Crystal & Space group & Case & Functional & Remark & Volume [Å³ per atom] & experiment \\
\hline
ErDyMnB2 & Pnma & - & DFT (PBE) & - & 17.1 & - \\
Sr2MgWO6 & I4/m & - & MACE-MPA-0 (machine-learned potential) & - & 12.9 & - \\
YSc2InN4 & No. 25 & (001)-plane biaxial strain: +2% & DFT (r2SCAN) & - & 13.0 & - \\
Ta2Nb3C5 & No. 12 & - & DFT (PBEsol) & - & 11.0 & - \\
Al4PSbAs2 & No. 82 & (110)-plane biaxial strain: +2.4% & GFN1-xTB (tight binding) & - & 23.0 & - \\
rock-salt SnS & No. 225 & - & DFT (r2SCAN) & - & 24.5 & volume 24.39 Å³/atom (diffraction) \\
W2MoO9 & No. 65 & (010)-plane biaxial strain: +1% & DFT (PBE) & - & 15.6 & - \\
In3AlP4 & Amm2 & -1% uniaxial strain along [010] & DFT (PBE) & - & 24.8 & - \\
Na2ZnSiO4 & No. 7 & (001)-plane biaxial strain: +1.2% & MACE-MPA-0 (machine-learned potential) & - & 13.3 & unstrained Na2ZnSiO4 (Pc): volume 12.51 Å³/atom (diffraction) \\
W3Ag & No. 10 & (010)-plane biaxial strain: +1% & PET-OMAD-S (machine-learned potential) & - & 16.0 & - \\
TiNbSi4 & No. 22 & - & PET-MAD-S 1.6 (machine-learned potential) & - & 14.2 & - \\
InSbTe3 & No. 160 & -1% [11-20] uniaxial strain & PBE+D3(BJ) & - & 30.7 & - \\
hcp Ni & - & - & DFT (LDA) & - & 10.0 & Ni (Fm-3m): volume 10.94 Å³/atom (293 K, diffraction) \\
CoNiO2 & No. 166 & +0.75% [0001] uniaxial strain & rigid-ion Morse (force field) & doubtful: it relaxed to a cell whose proportions differ from the given one's by over 8% & 9.4 & - \\
PtCo2Ni & No. 156 & - & DFT (PBEsol) & - & 11.9 & - \\
CdZnTe2 & No. 160 & - & DFT (PBEsol) & - & 31.0 & - \\
AlSb & No. 205 & - & SevenNet-0 (machine-learned potential) & - & 27.6 & AlSb (F-43m): volume 28.86 Å³/atom (diffraction) \\
Cr2AlNbSe6 & No. 146 & - & DFT (PBEsol) & - & 19.6 & - \\
CrB-type ThRh & - & - & DFT (PBEsol) & - & 22.4 & - \\
ceria (CeO2) & - & (111)-plane biaxial strain: -1% & DFT (PBEsol) & - & 13.0 & unstrained CeO2 (Fm-3m): volume 13.19 Å³/atom (295 K, diffraction) \\
Si2GeSn & No. 160 & -1% [11-20] uniaxial strain & DFT (PBE) & - & 24.7 & - \\
Ga3InN4 & I4/mmm & - & MACE-MPA-0 (machine-learned potential) & - & 10.6 & - \\
CuCd3Zn4O8 & No. 8 & - & DFT (PBEsol) & - & 13.1 & - \\
Au2Ag4Cl5Br & No. 156 & - & DFT (PBE) & - & 28.0 & - \\
Hf3VCN3 & No. 38 & ferromagnetic order & DFT (PBE) & - & 11.3 & - \\
GeSi4C5 & I-4 & - & GFN1-xTB (tight binding) & - & 11.5 & - \\
Cd2SSe & No. 8 & Cm-type order, 56% pairs of dissimilar atoms & DFT (PBEsol) & - & 26.3 & - \\
Pt3Ni5Si8 & Cm & - & PET-OMat-S (machine-learned potential) & - & 13.4 & - \\
LuRu3B2 & P6/mmm & - & DFT (PBEsol) & - & 12.7 & volume 12.88 Å³/atom (diffraction) \\
Nb2C & P-3m1 & +2.4% biaxial strain in the (0001) plane & DFT (PBE) & - & 14.7 & - \\
InN & No. 187 & - & DFT (LDA) & - & 15.3 & InN (P63mc): volume 15.39 Å³/atom (diffraction) \\
SnHfSi2O8 & No. 47 & - & DFT (PBE) & - & 10.5 & - \\